wurtzite silicon carbide, initial structure: wurtzite by PBE => energy relative to the R3m structure 3.29 meV/atom
ordered ZnS$_{0.5}$Se$_{0.5}$ (space group No. 24) by PBEsol => volume 20.8 Å³/atom
HfTa$_{2}$MoC$_{4}$ (space group No. 160), +1.5% uniaxial deformation along [1$\bar{1}$00] by r²SCAN => lattice constant a 3.200 Å, lattice constant c 30.90 Å, density 12.56 g/cm³, mean distance to the nearest neighbour 2.228 Å, shortest distance from Hf to its first shell of neighbours 2.269 Å, longest distance from Hf to its first shell of neighbours 2.305 Å
Zr$_{3}$CN$_{2}$ (space group No. 71), [001]–[010] shear strain: +3.6% by r²SCAN => mean distance to the nearest neighbour 2.304 Å, shortest distance from N to its first shell of neighbours 2.306 Å, longest distance from N to its first shell of neighbours 2.345 Å
zirconium silicate (ZrSiO$_{4}$) (space group No. 44), using the GeSiO$_{4}$ cell parameters by PBE => calculated smallest direct gap 4.476 eV
Li$_{2}$NbBiO$_{6}$ (space group No. 148), +3% uniaxial deformation along [0001] by PBE => hole mass (harmonic mean over directions) 2.317 m_e
Sb4S3Te3 (space group C2/m) by PBE+D3(BJ) => lattice constant a 20.14 Å, lattice constant b 4.073 Å, lattice constant c 6.905 Å, density 5.683 g/cm³, mean distance to the nearest neighbour 2.770 Å, β of the conventional cell 94.47 °
Ag$_{2}$CuO$_{2}$ (space group No. 166) by PET-OMat-S (machine-learned potential) => volume 12.5 Å³/atom
Ge$_{5}$Si (space group No. 164), ε$_{biax}$ = -3% in the (0001) plane by r²SCAN (remark: without LO-TO splitting) => highest zone-center phonon frequency 424 cm-1
ε-iron monosilicide (space group No. 198), +1.6% [111] uniaxial strain, lateral dimensions fixed by SevenNet-0 (machine-learned potential) (remark: without LO-TO splitting) => highest zone-center phonon frequency 395 cm-1; vs experiment: unstrained FeSi (cubic, P213): highest zone-centre phonon = 466 cm⁻¹ (single crystal, 20 K, infrared reflectivity with Kramers-Kronig analysis)
ordered Ge$_{0.5}$Si$_{0.5}$O$_{2}$ (space group No. 13), ε$_{biax}$ = +2% in the (001) plane by HSE06@PBE => calculated smallest direct gap 4.406 eV
CdZnSeTe (space group No. 6), biaxially strained by +2% in the (001) plane, cell otherwise fixed by PBE (remark: doubtful) => energy relative to the unstrained cell 6.275 meV/atom